Crystal  Symmetry  System  Method  Formation energy from the elements [eV atom⁻¹]  experiment
monoclinic GaNbO3  P2_1  no spin  r2SCAN  -2.4  -
monoclinic Zn2Sc2S5  Cc  -  r2SCAN+rVV10  -1.6  -
monoclinic CuMn(CO3)2  C2/m  -  r2SCAN+U  -1.5  -
monoclinic Cu2O(SeO4)  C2/c  -  r2SCAN  -0.6  -
Ti3CrCo4GeSi3  Pm  -  r2SCAN  -0.6  -
tetragonal YMnCoSi2  P4/nmm  -  r2SCAN  -0.7  -
monoclinic Sc2SbTe3  P2_1/m  -  r2SCAN+rVV10  -1.2  -
orthorhombic LiMnTe2  Pnnm  -  r2SCAN  -0.7  -
trigonal Bi2B9S9  P-3m1  -  r2SCAN+rVV10  -0.4  -
triclinic GeNbO4  P1  no spin  r2SCAN  -2.3  -
CuTi2SbO6  P-1  -  r2SCAN+rVV10  -2.4  -
chalcopyrite-type ZnSnSb2  -  -  r2SCAN+rVV10  -0.1  -
monoclinic Bi4Te5  C2/m  -  HSE06+D3  -0.2  Bi4Te5 (P-3m1): formation enthalpy = -149.2 kJ/mol, or -0.1718 eV/atom (powder, 298 K, EMF of concentration cells)
orthorhombic Th2ZrNbSb2  Immm  -  r2SCAN  -0.7  -
AuTaSe  C2/m  -  r2SCAN+rVV10  -0.5  -
triclinic MgSc3GeN5  P-1  -  r2SCAN  -1.4  -